Simulation summary

Crystal, Symmetry, Case, Theory, Remark, Result, experiment
YSc2Ga2N5, "R3m, rhombohedral", -, PBE, -, electron effective mass 0.41 m_e, -
VSnSe4, -, "sheet, +2% uniaxial strain in its plane, at right angles to a shortest lattice vector, other dimensions held", PBE, -, density of states within about 0.2 eV of the Fermi level 0.469 states/eV per atom, -
BaTiV2O8, "I-4m2, tetragonal", -, LDA, -, electron effective mass 1.09 m_e, -
BaCd4La, "F-43m, cubic", -, PBEsol+SOC, -, density of states within about 0.2 eV of the Fermi level 0.679 states/eV per atom, -
hexagonal cadmium(II) selenide, -, -, PBE, -, electron effective mass 0.07 m_e, electron mass = 0.13 m_e (mean value)
gamma-P3N5, Imm2, at 2 GPa, PBEsol, -, lattice constant a 2.613 Å; lattice constant b 12.83 Å; lattice constant c 4.368 Å; density 3.694 g/cm³; mean distance to the nearest neighbour 1.664 Å; shortest distance from P to its first shell of neighbours 1.581 Å, "P3N5 (Imm2): a = 2.613, b = 12.872, c = 4.4 Å (diffraction, on the paper's own axes); P3N5 (γ, Imm2) at ambient pressure: density = 3.65 g/cm³"
Pb4SnSe4Te, "R3m, rhombohedral", ε_biax = -0.75% in the (0001) plane, LDA, -, volume 28.5 Å³/atom, -
KTiHf2O6, Amm2, -, PBEsol, -, volume 13.5 Å³/atom, -
Hf3TiCN3, "P4mm, tetragonal", -, WC, -, density of states within about 0.2 eV of the Fermi level 0.319 states/eV per atom, -
ordered Hg0.5Zn0.5S0.5Se0.5, "R3m, rhombohedral", +1% [0001] uniaxial strain, PBEsol, -, mean transverse strain -0.306 %, -
Mg6SnS4Te3, "Immm, orthorhombic", ε_biax = -0.5% in the (001) plane, PBEsol, -, longest distance from Mg to its first shell of neighbours 2.970 Å; strain normal to the (001) plane 0.300 %, -
bismuth sulphide (Bi2S3), -, sheet, PET-OMat-S (machine-learned potential), -, lowest optical phonon at the zone centre (negative if imaginary) 39.73 cm⁻¹, -
Ruddlesden-Popper distrontium stannate, "I4/mmm, tetragonal", ε_biax = +0.5% in the (001) plane, PBEsol, -, calculated band gap 2.75 eV, "unstrained Sr2SnO4 (Cmce): optical gap = 4.6 eV (roughly, at an unstated temperature, by optical absorption)"
hcp nickel, "P6_3/mmc, hexagonal", -, WC, -, magnetic moment 0.65 μB/atom, "Ni (fcc, Fm-3m): saturation moment per atom = 0.606 μB (0 K)"
NbWO4, "P2_1/c, monoclinic", pressurized to 4 GPa, PBE, -, volume 10.6 Å³/atom, -
Mg2YCSb, P4/mmm, -, LDA, -, volume 18.6 Å³/atom, -
bismuth(I) iodide (BiI), "Fm-3m, cubic", -, PBE, doubtful: it includes the strain energy of another functional's geometry, formation energy 0.18 eV/atom, BiI (C2/m): formation enthalpy = -13.33 kcal/mol (298 K)
Ba3Zr3In2C2, "P-4m2, tetragonal", -, PBEsol, -, formation energy 0.07 eV/atom, -
LiSrGaP2, "I-4m2, tetragonal", +2% [110] uniaxial strain, HSE06@PBE, -, calculated smallest direct gap 1.521 eV, -
HfTi3N2, Pmn21, -2.4% biaxial strain in the (001) plane, r2SCAN, -, "density of states within about 0.4 eV of the Fermi level 0.469 states/eV per atom; energy relative to the unstrained cell 14.96 meV/atom; mean in-plane stress, positive in tension -7.481 GPa", -
ordered Sn0.5Ge0.25Si0.25, "P-4m2, tetragonal", ε_biax = -1% in the (001) plane, GFN1-xTB (tight binding), -, "energy relative to the unstrained cell 1.239 meV/atom; mean in-plane stress, positive in tension -0.708 GPa", -
RbLaS2, "R-3m, rhombohedral", -, WC, -, calculated smallest direct gap 2.711 eV, -
stannous telluride (SnTe), "F-43m, cubic", -, r2SCAN, doubtful: so small a gap may close between the k-points, calculated band gap 0.07 eV, "SnTe (rock salt): band gap = 0.18 eV (300 K, direct)"
In5N2Sb3, "R3m, rhombohedral", -, PBE, -, formation energy 0.28 eV/atom, -